How well do first-principles methods describe CH7N7O4 (P-1)?

Volume
- calculated, r²SCAN+rVV10: 8.87 Å³/atom
- lab: 9.66 Å³/atom (293 K, diffraction)